According to optB86b-vdW, magnesium gallium iodide (MgGaI3) [R-3] has an E_f of -0.75 eV/atom.
Experiment gives GaPO4 (trigonal, P3121) a formation enthalpy of -2.441 eV/atom. At the r²SCAN level, GaPO4 (gallium phosphate) [I-4] shows an E_f of -2.31 eV/atom.
At the r²SCAN level, Cu3Au-type Pt3In shows an E_f of -0.43 eV/atom.
At the PBEsol level, potassium nickel arsenide (KNi2As2) [I4/mmm] shows an E_f of -0.38 eV/atom.
Experimentally, Na2Si2O5 (SOL-A) has a formation enthalpy of -590.36 kcal/mol (298 K). At the r2SCAN+rVV10 level, Na2Si2O5 [Ccc2] shows an E_f of -2.74 eV/atom.
At the r²SCAN level, intermetallic BaRh3Ga2 [P6/mmm] shows an E_f of -0.67 eV/atom.
According to r2SCAN+rVV10, intermetallic Rb2KBi [P63/mmc] has an E_f of -0.50 eV/atom.
At the r²SCAN level, intermetallic IrSn2 [I4/mcm] shows an E_f of -0.18 eV/atom.
At the optB86b-vdW level, 2H-tungsten sulfoselenide shows an E_f of -0.72 eV/atom.
At the r²SCAN level, ThAg2P2 [P-3m1] shows an E_f of -0.77 eV/atom.
At the r²SCAN level, cerium chromium boride (CeCr2B6) [Immm] shows an E_f of -0.58 eV/atom.
According to r²SCAN, intermetallic U2Hf [P6/mmm] has an E_f of 0.08 eV/atom.
According to r2SCAN+D4, ordered Ga0.5Al0.5Cl2 [Pnna] has an E_f of -1.52 eV/atom.
At the r²SCAN level, Sc2Ru12P7 [P-6] shows an E_f of -0.79 eV/atom.
At the r²SCAN level, La4As3Te [Cmmm] shows an E_f of -1.87 eV/atom.
At the PBEsol level, TlSb (thallium antimonide) [Fm-3m] shows an E_f of 0.17 eV/atom.
According to r²SCAN, SiP2 (silicon diphosphide) [P-3m1] has an E_f of 0.16 eV/atom.
According to HSE06, IrPS [Pca21] has an E_f of -0.96 eV/atom.
According to PBEsol, LiMo6S8 [R-3] has an E_f of -0.85 eV/atom.
According to r²SCAN, Y(CO3)F (yttrium fluorocarbonate) [P-6m2] has an E_f of -2.84 eV/atom.
At the r²SCAN level, LiBiO2 [Ibam] shows an E_f of -1.59 eV/atom.
According to r²SCAN, TlCa2AsTe4 [Cm] has an E_f of -1.01 eV/atom.
At the r²SCAN level, Sc2CuGe2 [C2/m] shows an E_f of -0.73 eV/atom.
At the r²SCAN level, calcium mercury fluoride (CaHg2F4) [I4/mmm] shows an E_f of -2.35 eV/atom.
In experiments on MgCl2 (R-3m), the formation enthalpy is -641.7 kJ/mol (298 K, reviewed thermochemical data). At the r2SCAN+rVV10 level, CdCl2-type magnesium chloride shows an E_f of -2.23 eV/atom.
According to r²SCAN, Hf2Se (dihafnium selenide) [P63/mmc] has an E_f of -0.93 eV/atom.
According to r²SCAN, intermetallic Zr2NbGa2 [P4/mbm] has an E_f of -0.55 eV/atom.
Experiment gives SnS (herzenbergite, Pnma) a formation enthalpy of -24 kcal/mol, or -0.52 eV/atom. According to r2SCAN+rVV10, SnS (tin monosulfide) [R3m] has an E_f of -0.43 eV/atom.
At the PBEsol level, CaAlAs [I4/mmm] shows an E_f of -0.66 eV/atom.
According to PBEsol, MgRh4Ir4 [I4/mmm] has an E_f of -0.04 eV/atom.
According to r2SCAN+rVV10, rubidium beryllium antimonide (RbBe2Sb2) [I4/mmm] has an E_f of -0.20 eV/atom.
According to r²SCAN, Ba2ZrTiO6 [Fm-3m] has an E_f of -3.50 eV/atom.